At the r²SCAN level, NaCuTiS₃ (space group Pnma) shows a B_0 of 47 GPa.

According to r²SCAN, MnCo₄Ga₅ (space group P4/mmm) has a B_0 of 154 GPa.

At the r2SCAN+rVV10 level, Ba₂GaSbS₅ (space group Pnma) shows a B_0 of 34 GPa.

At the r²SCAN level, Ti₄VGe₃ (space group I4/mcm) shows a B_0 of 145 GPa.

According to r2SCAN+U, NaV₂O₄ (space group C2/c) has a B_0 of 83 GPa.

At the r2SCAN+rVV10 level, TeS₂ (space group R3̄m) shows a B_0 of 32 GPa.

At the r²SCAN level, Ta₂V₃C₄ (space group C2/m) shows a B_0 of 265 GPa.

At the r²SCAN level, Fe5Co24 (space group I-43m) shows a B_0 of 210 GPa.

According to r²SCAN, Ga₄GeSb₂Se (space group I4̄) has a B_0 of 56 GPa.

At the r²SCAN level, C49 HfGe₂ shows a B_0 of 122 GPa.

At the r²SCAN level, K6MnS4 (space group P63mc) shows a B_0 of 25 GPa.

According to r2SCAN+U, Ba₂MnTiO₆ (space group R3̄m) has a B_0 of 140 GPa.

According to r2SCAN+U, CeMn₂SnO₆ (space group R3) has a B_0 of 150 GPa.

At the r²SCAN level, LiSrGe₂ (space group Pnma) shows a B_0 of 43 GPa.

At the r²SCAN level, rhombohedral BaTiO₃ shows a B_0 of 115 GPa. Experiment gives it a bulk modulus of 124 GPa (rhombohedral perovskite, 175 K, high-pressure neutron powder diffraction).

At the r²SCAN level, CoGa₂ (space group P4/mmm) shows a B_0 of 133 GPa.